{"formula": "ordered Ba₀.₇₅Sr₀.₂₅Mg₂", "sg": "R3m", "xc": "DFT (PBEsol)", "N(E) within ~0.4 eV of EF [states/eV per atom]": 0.871}
{"formula": "(110) Ti₂NbRh₃ surface", "sg": "P4/mmm", "case": "4.1-Å-thick slab", "xc": "r2SCAN meta-GGA", "work function φ [eV]": 4.21}
{"formula": "(0001) EuHg₃ surface", "sg": "P6₃/mmc", "case": "5.0-Å-thick slab", "xc": "HSE06 hybrid DFT", "remark": "not the ground state; doubtful", "near-EF spin polarization [%]": 23.52}
{"formula": "LiMnO₂", "sg": "Fddd", "case": "Li-site Pb, 1 out of 8", "xc": "HSE06 hybrid DFT", "substitution energy E_sub [eV]": 4.97}
{"formula": "ordered Cs₁.₅K₀.₅AgSb₀.₅As₀.₅", "sg": "Pm", "xc": "HSE06 hybrid DFT", "Debye temperature from elastic constants [K]": 115.0}
{"formula": "V₄N₂PAs", "sg": "P6̄m2", "case": "N-site Cl, 1 out of 8", "xc": "DFT (PBEsol)", "substitution energy E_sub [eV]": 3.26}
{"formula": "GeBi₂Sb₂Te₇", "sg": "P3̄m1", "xc": "TM", "computed largest eigenvalue gap in the neighborhood of the Fermi level [eV]": 0.486, "computed highest occupied to lowest unoccupied eigenvalue gap [eV]": 0.486}
{"formula": "(112̄0) PtNi₂Cu₃ surface", "sg": "P6̄m2", "case": "6.4-Å-thick slab", "xc": "HSE06 hybrid DFT", "net magnetization [Bohr magnetons per atom]": 0.34}
{"formula": "BaMgGaSn2", "sg": "I-4m2", "case": "(100) surface, 9.4 Å film", "xc": "r2SCAN meta-GGA", "N(E) within ~0.2 eV of EF [states/eV per atom]": 0.416}
{"formula": "La₃RhAg₂In₃", "sg": "P31m", "case": "neutral La vacancy, relative to the pure elements, supercell of 27 atoms", "xc": "r2SCAN+SOC", "remark": "doubtful: it includes the strain energy of another functional's geometry", "formation energy [eV]": 2.78}
{"formula": "WCo₂Ni", "case": "thin (100)-oriented layer, t_film ≈ 9 Å, surface ∥ parent {110}_tet, Fe replacing the outermost Co", "xc": "r2SCAN meta-GGA", "N(E) within ~0.2 eV of EF [states/eV per atom]": 0.903, "near-EF spin polarization [%]": -41.69, "maximum local spin moment [μB]": 2.746}
{"formula": "(100) Mg₂Zn₂Al surface", "sg": "P4/mbm", "case": "13.2-Å-thick slab", "xc": "DFT-LDA", "work function φ [eV]": 3.97}
{"formula": "Sc7Co2Se2", "sg": "Imm2", "case": "(010) surface, 13.8 Å film", "xc": "DFT (PBEsol)", "γ_surf [J m-2]": 1.91}
{"formula": "ScV2", "sg": "I4/mmm", "case": "(110) surface, 4.5 Å film", "xc": "DFT (PBEsol)", "N(E) within ~0.2 eV of EF [states/eV per atom]": 1.652}
{"formula": "Ti₅In₃", "sg": "Cmmm", "case": "In-site Sn (next to 4 In and 8 Ti), 1 out of 12", "xc": "WC", "remark": "doubtful: it includes the strain energy of another functional's geometry", "substitution energy E_sub [eV]": -0.26}
{"formula": "Y₃Ir₂Pd", "sg": "Cmmm", "case": "neutral Pd-on-Ir antisite, 24-atom simulation cell", "xc": "r2SCAN+SOC", "N(E) within ~0.4 eV of EF [states/eV per atom]": 0.448}
{"formula": "Ga₆AlSb₇", "sg": "P1", "case": "neutral Ga vacancy (site 4 of 6), relative to the pure elements, supercell of 28 atoms", "xc": "r2SCAN meta-GGA", "formation energy [eV]": 2.54}
{"formula": "K3AuSe2", "sg": "R-3c", "case": "neutral Au vacancy, 24-atom cell", "xc": "r2SCAN+D4", "total spin magnetic moment of the cell [μB]": 1, "maximum local spin moment [μB]": 0.415}
{"formula": "Sr₂H₃NO₆", "sg": "P6̄2m", "case": "Sr-site K, 1 out of 4", "xc": "r2SCAN meta-GGA", "substitution energy E_sub [eV]": 5.66}
{"formula": "(112̄0) ordered MgSe₀.₂₅Te₀.₇₅ surface", "sg": "R3m", "case": "8.9-Å-thick slab", "xc": "PBEsol+D3(BJ)", "computed energy band gap [eV]": 2.64}
{"formula": "(010) La₂C₂O surface", "sg": "C2/c", "case": "6.4-Å-thick slab", "xc": "r2SCAN meta-GGA", "N(E) within ~0.2 eV of EF [states/eV per atom]": 0.489}
{"formula": "Zn2OS", "sg": "I-42d", "case": "(110) surface, 7.0 Å film", "xc": "WC", "conduction band minimum below the vacuum level [eV]": 4.01}
{"formula": "Mg₂SiO₄", "sg": "P3̄m1", "measured": "Mg2SiO4 (Pnma): volume 10.34 Å³/atom (diffraction)", "xc": "r2SCAN+D3(BJ)", "volume [Å³/atom]": 10.2}
{"formula": "SrW2O6", "sg": "C2/m", "case": "(010) surface, 4.4 Å film", "xc": "r2SCAN+rVV10", "IP [eV]": 6.58}